Task: estimate the hybrid DFT (HSE06) result for ScAsO4 (space group I41/a).
Answer: volume 10.3 Å³ per atom

Q: What does rev-vdW-DF2 give for InGaSb (space group P63/mmc)?
A: The volume is 25.7 Å³ per atom.

Q: What does DFT (r2SCAN) give for Ga4As3Sb (space group R3m)?
A: The volume is 24.2 Å³ per atom.

Q: What does r2SCAN+D3(BJ) give for rhombohedral PSi (space group R-3m) (under 1.5 GPa pressure)?
A: The volume is 19.4 Å³ per atom.
Experiment gives PSi (Cmc21) at ambient pressure a volume of 20.64 Å³/atom (293 K, diffraction).

Q: What does DFT (r2SCAN) give for orthorhombic AsIn6P5 (space group Pmm2)?
A: The volume is 26.2 Å³ per atom.

Q: What does PET-OMat-S (machine-learned potential) give for cubic Ca6S8Ti (space group Fm-3m)?
A: The volume is 24.0 Å³ per atom.

Q: What does DFT-PBEsol give for monoclinic ordered Sr0.25Ca0.75Hg2 (space group Cm)?
A: The volume is 25.1 Å³ per atom.

Task: estimate the SevenNet-0 (machine-learned potential) result for cubic MgMn4Sn (space group F-43m).
Answer: volume 13.7 Å³ per atom

Q: What does vdW-DF give for MgTe (space group F-43m) (-1.2% uniaxial strain along [110])?
A: The volume is 35.4 Å³ per atom.
When unstrained MgTe (P63mc) is measured, the volume is 33.00 Å³/atom (diffraction).

Q: What does DFT-PBEsol give for tetragonal AgCuInPd (space group P4mm)?
A: The volume is 15.9 Å³ per atom.

Q: What does DFT-PBEsol give for BaPtO3 (space group C2/m)?
A: The volume is 15.1 Å³ per atom.

Q: What does DFT-PBEsol give for rhombohedral BiInO3 (space group R-3)?
A: The volume is 14.4 Å³ per atom.
In the lab, BiInO3 (Pna21) shows a volume of 13.99 Å³/atom (diffraction).

Q: What does hybrid DFT (HSE06) give for cubic CuMgRhSn (space group F-43m)?
A: The volume is 15.7 Å³ per atom.

Task: estimate the DFT (LDA) result for rhombohedral Al4C3.
Answer: volume 11.2 Å³ per atom
As measured, it has a volume of 11.42 Å³/atom (diffraction).

Q: What does r2SCAN+D3(BJ)-ATM give for tetragonal CSn (space group P42/mnm)?
A: The volume is 16.7 Å³ per atom.

Task: estimate the hybrid DFT (HSE06) result for tetragonal PtRu (space group P4/mmm).
Answer: volume 14.1 Å³ per atom

Q: What does r2SCAN+D3(BJ) give for hexagonal O2Si (space group P6322)?
A: The volume is 15.4 Å³ per atom.
In experiments on O2Si (P3121), the volume is 12.58 Å³/atom (diffraction).

Q: What does WC give for SrLaAl2Si2 (space group P-3m1)?
A: The volume is 23.3 Å³ per atom.

Q: What does optB86b-vdW give for rhombohedral ordered Si0.25Ge0.75 (space group R3m)?
A: The volume is 22.9 Å³ per atom.

Q: What does hybrid DFT (HSE06) give for orthorhombic Mo2Nb (space group Cmcm) (under 4 GPa pressure)?
A: The volume is 15.9 Å³ per atom.

Q: What does DFT-PBEsol give for monoclinic N4TiW3 (space group Pm)?
A: The volume is 11.3 Å³ per atom.

Task: estimate the DFT (r2SCAN) result for tetragonal BaCu2Mg2 (space group I4/mmm).
Answer: volume 23.6 Å³ per atom

Task: estimate the DFT-PBEsol result for orthorhombic FeMnSi8 (space group Cmmm).
Answer: volume 14.1 Å³ per atom

Q: What does revTPSS give for cubic Hf4N (space group Pm-3m) ([001] axis strained uniaxially by -2.25%)?
A: The volume is 17.6 Å³ per atom.

Q: What does PET-OMat-S+D3(BJ) (machine-learned potential) give for tetragonal AuFPbTe (space group P4/nmm) (under 6 GPa pressure)?
A: The volume is 20.1 Å³ per atom.

Task: estimate the PET-MAD-S 1.6 (machine-learned potential) result for trigonal ordered In0.5Al0.5P0.25As0.75 (space group P3m1) (+1.2% biaxial strain parallel to (10-10)).
Answer: volume 25.3 Å³ per atom

Task: estimate the HISS result for CaLaZn4 (space group Imm2).
Answer: volume 22.4 Å³ per atom

Q: What does DFT-PBEsol give for hexagonal LiO (space group P-6m2)?
A: The volume is 8.2 Å³ per atom.
In the lab, LiO (P63/mmc) shows a volume of 8.47 Å³/atom (diffraction).

Q: What does BEEF-vdW give for trigonal CN4Zr2 (space group P-3m1)?
A: The volume is 12.8 Å³ per atom.

Q: What does hybrid DFT (HSE06) give for Ba4BiSb3O10 (space group P1)?
A: The volume is 18.6 Å³ per atom.

Task: estimate the hybrid DFT (HSE06) result for tetragonal Li2PbPtSr (space group I4mm).
Answer: volume 23.2 Å³ per atom

Task: estimate the BLYP result for Zr3TaC4 (space group Cmmm).
Answer: volume 13.0 Å³ per atom